Sn<sub>2</sub>TiO<sub>4</sub> (#135) by r²SCAN => lowest optical-branch frequency at the BZ center (negative for an imaginary mode) 41.00 1/cm
Br1 Cs4 I1 O1 (#107) by SevenNet-0 (machine-learned potential) (remark: without LO-TO splitting) => ω<sub>max</sub>(Γ) 128 1/cm
ordered Mg<sub>0.5</sub>Zn<sub>0.5</sub>S<sub>0.25</sub>Te<sub>0.75</sub> (#25) by r2SCAN+D4 => lowest optical-branch frequency at the BZ center (negative for an imaginary mode) 48.34 1/cm, mean clamped-ion dielectric constant 5.975, long-wavelength refractive index n<sub>∞</sub> averaged over polarisation directions 2.444
BaSrCu (#107) by HSE06 => Debye temperature derived from elastic moduli 146.2 K
NaAlS<sub>2</sub> (#166), constrained to the AgAlS<sub>2</sub> lattice by r²SCAN (remark: without LO-TO splitting) => ω<sub>max</sub>(Γ) 491 1/cm
Ga<sub>3</sub>SbTe<sub>2</sub> (#164) by PBEsol => intrinsic resistivity at 300 K 17 μΩ cm
Lu<sub>2</sub>CrAuC (#123), under an applied pressure of 4 GPa by PBEsol+DMFT => theoretical band gap E<sub>g</sub> 0.0 eV
Ba2SrCaS4 (P2/m), +2.25% uniaxial strain along [100] by PET-OMAD-S (machine-learned potential) => cell volume per atom 28 Å3/atom
Ba<sub>2</sub>CaSnSe<sub>3</sub>S (#6) by r²SCAN => cell volume per atom 31 Å3/atom
ordered Ga<sub>0.875</sub>Al<sub>0.125</sub>As<sub>0.875</sub>Sb<sub>0.125</sub> (#160) by GFN1-xTB (tight binding) => cell volume per atom 24 Å3/atom
TiSiC<sub>2</sub> (#186) by PET-OMAD-S (machine-learned potential) => elastic stiffness constant C<sub>44</sub> 53.00 GPa, ν (Hill average) 0.313, longitudinal wave velocity of the polycrystalline aggregate 8.928 km s⁻¹, transverse elastic wave velocity in the polycrystal 4.656 km s⁻¹, Debye temperature derived from elastic moduli 684.4 K
ZrAu<sub>5</sub>Sb (#123) by r²SCAN => cell volume per atom 20 Å3/atom
BaAg<sub>2</sub>SnS<sub>4</sub> (#23) by HSE06 (remark: without LO-TO splitting) => ω<sub>max</sub>(Γ) 355 1/cm
Cu<sub>7</sub>Ge (#225) by HSE06 => longitudinal wave velocity of the polycrystalline aggregate 4.787 km s⁻¹, transverse elastic wave velocity in the polycrystal 2.487 km s⁻¹, Debye temperature derived from elastic moduli 358.8 K
SiH<sub>3</sub>Br (#36), under an applied pressure of 4 GPa by LDA (remark: doubtful: it relaxed to a cell whose proportions differ from the given one's by over 8%) => theoretical smallest direct gap 4.101 eV
SbSe<sub>2</sub> (#12) by LDA (remark: doubtful: it includes the strain energy of another functional's geometry) => heat of formation -0.2 eV/atom
Sb<sub>2</sub>ScAlO<sub>6</sub> (#160) by HLE17 => theoretical band gap E<sub>g</sub> 4.0 eV
Pd<sub>4</sub>AuIn (#12) by PBEsol => lowest optical-branch frequency at the BZ center (negative for an imaginary mode) 98.99 1/cm
NiZrF<sub>6</sub> (#225), -1.5% biaxial strain parallel to (001) by PET-OMat-S (machine-learned potential) => cell volume per atom 16 Å3/atom
Cd<sub>3</sub>Sn<sub>2</sub>Se<sub>4</sub>Te (#160) by PET-OMAD-S (machine-learned potential) => cell volume per atom 25 Å3/atom
Fe<sub>2</sub>Pt (#65) by PBEsol+DMFT => largest screened d-shell local moment in the paramagnetic phase 2.216 μB, maximum instantaneous local moment of a d shell 2.604 μB
ordered W<sub>0.5</sub>Mo<sub>0.5</sub>SiC<sub>2</sub> (#156), +2% uniaxial deformation along [0001] by PBEsol => lowest optical-branch frequency at the BZ center (negative for an imaginary mode) 67.31 1/cm
PbSnO<sub>3</sub> (#148) by HSE06 (remark: doubtful: it relaxed to a cell whose proportions differ from the given one's by over 8%) => theoretical smallest direct gap 4.495 eV; vs experiment: PbSnO3 (Fd-3m): band gap 2.8 eV (powder, UV-vis diffuse reflectance)
HfGeO<sub>4</sub> (#47) by r²SCAN => bulk modulus B 232 GPa; vs experiment: HfGeO4 (I41/a): bulk modulus 242 GPa (high-pressure angle-dispersive powder X-ray diffraction)
Mg<sub>3</sub>NSb (#221), +0.8% biaxial strain parallel to (001) by r²SCAN => cell volume per atom 17 Å3/atom
NiRe<sub>2</sub>O<sub>8</sub> (#164), +2% biaxial strain parallel to (0001) by rVV10 => cell volume per atom 15 Å3/atom
RbMgN<sub>3</sub>O<sub>6</sub> (#146) by r2SCAN+D3(BJ)-ATM => cell volume per atom 12 Å3/atom
ordered GaP<sub>0.2</sub>As<sub>0.8</sub> (#82) by LDA => transverse elastic wave velocity in the polycrystal 3.037 km s⁻¹, Debye temperature derived from elastic moduli 359.7 K
Ta<sub>2</sub>NbNi (#123) by vdW-DF3-opt1 => lowest optical-branch frequency at the BZ center (negative for an imaginary mode) 89.68 1/cm
GeSi<sub>3</sub>C<sub>3</sub>Sn (#8) by LDA => cell volume per atom 13 Å3/atom
TiNbGe (#129) by optB88-vdW => cell volume per atom 17 Å3/atom
Ge1 Hg1 O3 (#167) by r²SCAN => conduction-band effective mass 0.13 m_e